DFT results

* monoclinic EuKGeS4 (space group P2_1, monoclinic): r2SCAN0 a 6.584 Å, lattice parameter b 6.717 Å, cell length c 8.615 Å, unit-cell angle β 107.17 deg
* monoclinic CuP2 (space group P2_1/c, monoclinic): vdW-DF-cx a 5.765 Å, lattice parameter b 4.786 Å, cell length c 7.471 Å, unit-cell angle β 112.82 deg; vs experimental value: a = 5.8, b = 4.806, c = 7.526 Å (X-ray diffraction, on the paper's own axes)
* hcp Ru (space group P63/mmc): LDA a 2.675 Å, cell length c 4.223 Å; vs experimental value: a = 2.706 Å (close-packed hexagonal, 298 K)
* rock-salt PbSe (space group Fm-3m, cubic): PBE a 6.215 Å; vs experimental value: a = 6.12 Å (rock-salt, 300 K)
* zinc-blende CuCl (space group F-43m, cubic): vdW-DF2 a 5.613 Å; vs experimental value: a = 5.41 Å (zincblende (B3), 298 K)
* alpha-GeS: r2SCAN+D4 a 10.619 Å, lattice parameter b 3.596 Å, cell length c 4.454 Å; vs experimental value: a = 10.481, b = 3.646, c = 4.299 Å (diffraction, on the paper's own axes)
* orthorhombic Sn3HgCs2Se8 (space group P2_12_12_1, orthorhombic): B3LYP (remark: it relaxed far from the starting structure) a 8.343 Å, lattice parameter b 14.415 Å, cell length c 19.561 Å; vs experimental value: a = 7.92, b = 12.666, c = 18.538 Å (293 K, diffraction, on the paper's own axes)
* triclinic BaPdI4O12 (space group P1, triclinic): HSE06 a 5.960 Å, lattice parameter b 7.447 Å, cell length c 8.149 Å, unit cell angle ∠(b, c) 105.20 deg, unit-cell angle β 95.15 deg, unit-cell parameter γ 112.59 deg
* LaOs2 (space group P63/mmc): RPBE a 5.406 Å, cell length c 9.337 Å; vs experimental value: a = 5.419, c = 9.083 Å (MgZn2 type (C14))
* orthorhombic PdI2O6 (space group Pbca, orthorhombic): r2SCAN0 a 5.964 Å, lattice parameter b 6.095 Å, cell length c 14.834 Å; vs experimental value: a = 5.839, b = 6.037, c = 15.071 Å (293 K, diffraction, on the paper's own axes)
* B1 CsH: revPBE a 6.612 Å; vs experimental value: a = 6.38 Å (NaCl type (B1))
* defect chalcopyrite In2CdTe4: r2SCAN a 6.360 Å, cell length c 12.580 Å; vs experimental value: a = 6.205, c = 12.4 Å (thiogallate)